DFT results

Measurements on Ti2Ni (Fd-3m) find a volume of 15.11 Å³/atom (diffraction). When Ti2Ni [I4/mmm] is calculated with HSE06, the volume is 14.4 Å³/atom.